Calculated properties

hexagonal GeSb₄Te₇ was studied in r2SCAN+rVV10, where its lowest optical phonon at the zone centre (negative if imaginary) equals 11.71 cm⁻¹.
Within SevenNet-l3i5 (machine-learned potential), elpasolite CrKRb₂F₆ (same cell size and shape as Rb₂AgCrF₆) is found to have a shear modulus (Hill average) of 17.98 GPa, a Young's modulus (Hill average) of 48.02 GPa, an elastic constant C11 of 103.9 GPa, an elastic constant C12 of 21.13 GPa and an elastic constant C44 of 9.48 GPa.
CsPbIF2 in P4/mmm was studied in DFT (r2SCAN), where its volume equals 32.6 Å³ per atom.
Within DFT (PBE), LaBa₂SbO₆ in No. 225 is found to have a formation energy of -2.58 eV per atom.
Ni2In3Al in Cmmm (on the lattice of Pt2In3Al) was studied in AM05, where its density of states within about 0.4 eV of the Fermi level equals 0.530 states/eV per atom.
ilmenite CdTiO3 in R-3 (+2% biaxial strain in the (0001) plane) was studied in DFT (PBEsol), where its calculated smallest direct gap equals 3.057 eV. When CdTiO3 (R-3) is measured, the band gap is 4.03 eV (film, 174.85 nm, UV-Vis transmission).
Within DFT (PBE), Mg₄GeBr₄ in No. 215 is found to have a formation energy of -0.85 eV per atom.
Cd3ZnTe4 in P-43m was studied in DFT (r2SCAN), where its Poisson's ratio (Hill average) equals 0.329, its longitudinal speed of sound in a polycrystal equals 3.370 km/s, its transverse speed of sound in a polycrystal equals 1.703 km/s and its elastic Debye temperature equals 176.8 K.